Calculated properties

r²SCAN+U predicts that NaTi2SbO6 (P4mm) has a mass density of 4.36 g/cm³ and a formation energy with respect to competing phases of 45 meV per atom.

Measurements on Cd2B2O5 (P-1) find a volume of 11.68 Å³/atom (293 K, diffraction). PBE predicts that Cd2B2O5 (P-1, #2) has a mean atomic volume of 12 Å³ per atom.

r²SCAN+U predicts that RbVF4 (Cmcm, #63) has a mass density of 3.58 g/cm³ and a formation energy with respect to competing phases of 7 meV per atom.

r²SCAN+D4 predicts that PI4Cl3 (P2_1/m, #11) has a magnetic moment of 0.0 Bohr magnetons per atom.

r²SCAN predicts that thortveitite-type Mg2P2O7 has a magnetic moment of 0.0 Bohr magnetons per atom.

a fit to the RPA's screening (on r²SCAN's bands) predicts that (NH4)2(Br3)Br (P2221) has an inverse screening length of 1.15 Å⁻¹.

r²SCAN gives Cs3As5O9 (P31m, #157) a bulk elastic modulus of 17 GPa.

HSEsol predicts that CuAl2PN4 (P-42m, #111) has a mean atomic volume of 10 Å³ per atom.

r²SCAN gives Hf3W2Ge3C (P6_3/mcm, #193) a magnetic moment of 0.0 Bohr magnetons per atom.

r²SCAN+rVV10 predicts that Fe2CoIr (P4/mmm, #123) has a magnetic moment of 1.3 Bohr magnetons per atom.

r²SCANh predicts that Rb2TaNbO6 (R3m) has a calculated direct gap Eg^dir of 3.77 eV, a mass density of 6.71 g/cm³ and a formation energy with respect to competing phases of 33 meV per atom.

r²SCAN predicts that Na2Tl4(CO3)3 (Cm, #8) has a mean atomic volume of 17 Å³ per atom.